sulvanite-type copper tantalum selenide [P$\bar{4}$3m, #215] by DFT-r2SCAN -> energy of formation -0.60 eV per atom
Th$_2$AlAs [Pmmn, #59], spin polarization neglected by DFT-r2SCAN -> volume 27.2 Å³ per atom
Ni$_2$F$_5$ [P$\bar{1}$, #2] by r²SCAN+U -> volume 13.6 Å³ per atom
C3H6PN [P1] by r²SCAN+D4 -> density 1.18 g/cm³, energy above competing phases 251 meV/atom
Gd$_3$GaO$_6$ [Cmc2$_1$, #36] by DFT-HSE06 -> calculated least direct gap 5.46 eV, density 7.63 g/cm³
K$_2$MgCrCl$_6$ [I4/mmm, #139] by r²SCAN+U+rVV10 -> energy of formation -1.94 eV per atom
KRh2P2 [I4/mmm] by r²SCAN+rVV10 -> volume 19.6 Å³ per atom [measured: volume 19.59 Å³/atom (diffraction)]
CsCr5S8 [C2/m] by DFT-PBE -> volume 19.2 Å³ per atom [measured: volume 18.73 Å³/atom (diffraction)]
LiMn$_2$O$_4$ (lithium manganese(III,IV) oxide) [Pm, #6] by r²SCAN+U -> calculated least direct gap 0.83 eV [measured: LiMn2O4 (Fd-3m): band gap 1.2 eV]
Na$_2$CuAuO$_4$ [P2/c, #13] by r²SCAN+rVV10 -> bulk modulus 79 GPa
Tl3Zn2F7 [R3m] by DFT-r2SCAN -> volume 18.6 Å³ per atom
MgRu$_2$O$_6$ [P312, #149] by DFT-r2SCAN -> energy of formation -1.47 eV per atom
Cs$_3$KBeSe$_3$ [P31c, #159] by DFT-HSE06 -> calculated least direct gap 3.16 eV
YCuOSe [R$\bar{3}$m, #166] by r²SCAN+rVV10 -> energy above competing phases 46 meV/atom
Li2Cu2O3 [P4/mmm] by DFT-r2SCAN -> volume 8.9 Å³ per atom
Na$_2$AgF$_4$ [Cmce, #64] by DFT-r2SCAN -> largest atomic moment 0.36 μB, magnetisation 0.00 T, size of the spin polarisation at Fermi level 0.0 %, lead of parallel spins over the best other order -25 meV per magnetic atom
MnCrSe$_2$Br [Pnma, #62] by r²SCAN+rVV10 -> energy of formation -0.95 eV per atom
double perovskite NaLa$_2$RuO$_6$ by DFT-r2SCAN -> largest atomic moment 1.58 μB, magnetisation 0.00 T, lead of parallel spins over the best other order -9 meV per magnetic atom [measured: ordered moment 1.87 μB (monoclinic double perovskite, for Ru, 4 K, neutron powder diffraction)]
Cs$_2$HgTa$_2$O$_7$ [Imm2, #44] by DFT-r2SCAN -> net moment 0.00 μB per atom
La2FeIrO6 [P21/c] by DFT-r2SCAN -> bulk modulus 187 GPa
LiAlB$_{14}$ [Imma, #74] by DFT-r2SCAN -> density 2.51 g/cm³, energy above competing phases -85 meV/atom, cohesive energy 5.93 eV/atom [measured: density 2.46 g/cm³ (MgAlB14 type, directly measured density; slightly off-stoichiometric)]
PbBiO$_2$F [P3m1, #156] by rev-vdW-DF2 -> density 9.05 g/cm³, energy above competing phases 9 meV/atom
TcMn2C [Pnma] by DFT-r2SCAN -> net moment 0.00 μB per atom
RbNbO$_3$ (rubidium niobate) [P4mm, #99] by DFT-r2SCAN -> bulk modulus 63 GPa
BiMoI$_4$Br$_2$ [C2, #5] by r²SCAN+rVV10 -> density 4.09 g/cm³, cohesive energy 2.66 eV/atom
AuCl (aurous chloride) [Cmcm, #63] by rev-vdW-DF2 -> density 7.73 g/cm³ [measured: AuCl (I41/amd): density 7.8 g/cm³ (293 K, pycnometry)]
NaMnCl$_4$ [P2$_1$/c, #14] by r²SCAN+U+rVV10 -> volume 23.1 Å³ per atom
Cs$_2$CuVS$_4$ [Fddd, #70] by r²SCAN+rVV10 -> net moment 0.00 μB per atom
AlOSCl$_5$ [P2$_1$/m, #11] by r²SCAN+D4 -> lattice energy 64.5 kJ/mol
Cu$_2$CdO$_2$ [I$\bar{4}$2d, #122] by DFT-HSE06 -> calculated band gap 1.40 eV
KCuCl$_3$ (potassium trichloridocuprate(II)) [C2/m, #12] by r²SCAN+rVV10 -> energy of formation -1.34 eV per atom [measured: KCuCl3 (P21/c): formation enthalpy -667 kJ/mol (single crystal, 298.15 K)]
As$_8$P$_8$Te$_4$ [P2$_1$/c, #14] by DFT-r2SCAN (remark: the crystal is unstable) -> energy given off on taking up O2 5.98 eV per molecule